Sc2CuGa2 intermetallic (P4/mbm) by r2SCAN meta-GGA -> scandium electric field gradient (V_zz) -2.71 ×10²¹ V/m², asymmetry parameter η of the Sc EFG tensor 0.33, magnitude of C_Q(Sc) 14.4 MHz, highest nuclear quadrupole resonance frequency of scandium 3.05 MHz, copper electric field gradient (V_zz) -0.60 ×10²¹ V/m², asymmetry parameter η of the Cu EFG tensor 0.00
Ho2S3 (P21/m) by r2SCAN meta-GGA -> K/μ 2.10, longitudinal sound velocity v_L 4.49 km s⁻¹, transverse speed of sound 2.42 km s⁻¹, average speed of sound 2.70 km s⁻¹, Debye temp. 281 K, glass limit of κ_lat 0.63 W/(m·K)
C16H17ClO6 (C2) by r²SCAN+rVV10 shifted to the HSE06 gap -> refractive index at 589 nm for light polarized along c 1.65, n_b(589 nm) 1.71, refractive index along a* (λ = 589 nm) 1.81
C12H18Cu4I4N4 (P-1) by r²SCAN+rVV10 -> hole DOS effective mass 4.9 m0, VB effective density of states at 300 K 2.7e+20 cm^-3, energy separation between the two highest valence bands 0.07 eV
TiV3O9 (Cc) by r²SCAN+U -> Curie point 10 K, T_MF 14 K, paramagnetic Curie temperature θ_p 14 K, total magnon bandwidth W_mag 12 meV, spin wave stiffness parameter D_sw 43 meV Å², A_ex 0.08 pJ/m
Th3PN3 (R-3) by r²SCAN shifted to the HSE06 gap -> static refractive index n(0) 2.89, optical permittivity ε_opt 8.35, index of refraction n for 589 nm light 3.07, long-wavelength Δn 0.093, optical birefringence at 589 nm 0.145, direct absorption onset at α = 1 μm⁻¹ 1.28 eV
Pd12Au3In intermetallic (P4/mmm) by r2SCAN meta-GGA -> product of resistivity and electron mean free path along the least favourable axis 9.85 ×10⁻¹⁶ Ω m², current spin polarization 3 %
MgPtPuO6 (P-31c) by r2SCAN meta-GGA -> magnitude of C_Q(O) 6.54 MHz, highest nuclear quadrupole resonance frequency of oxygen 1.81 MHz
strontium manganese nitride Sr4MnN4 (Pnma) by r2SCAN meta-GGA -> formation energy per atom -0.81 eV atom⁻¹
Mn4Co11Ga5 intermetallic (R-3m) by r2SCAN meta-GGA (remark: metallic, and in good metals electrons carry most of the heat) -> K/μ 1.86, longitudinal sound velocity v_L 5.99 km s⁻¹, transverse speed of sound 3.35 km s⁻¹, average speed of sound 3.73 km s⁻¹, Debye temp. 491 K, glass limit of κ_lat 1.4 W/(m·K)
Fr2NpI6 (Fm-3m) by r²SCAN+U -> average QTAIM atomic volume of Fr 48.1 Å3, average QTAIM atomic volume of Np 21.1 Å3, average QTAIM atomic volume of I 53.8 Å3
NaNpP2O7 (C2) by r²SCAN+U -> formation energy per atom -2.81 eV atom⁻¹
Mg6Ir5Zn intermetallic (Cmmm) by r2SCAN meta-GGA -> mean Bader effective charge Q_B of Mg 1.61 e, mean Bader effective charge Q_B of Ir -1.86 e, mean Bader effective charge Q_B of Zn -0.38 e
Y3RhIr2InSn2 (Amm2) by r2SCAN meta-GGA -> C44 36.3 GPa, C55 60.5 GPa, C66 59.8 GPa
Zr2Cu (C2/m) by r2SCAN meta-GGA -> formation energy per atom -0.08 eV atom⁻¹ [measured: Zr2Cu (I4/mmm): formation enthalpy -33 kJ/mol (by calorimetry)]
KHgPuSe3 (Cmcm) by r²SCAN+rVV10 -> absolute local spin moment on Pu including SOC 4.69 μB, total m_s (with SOC) 4.86 μB per formula unit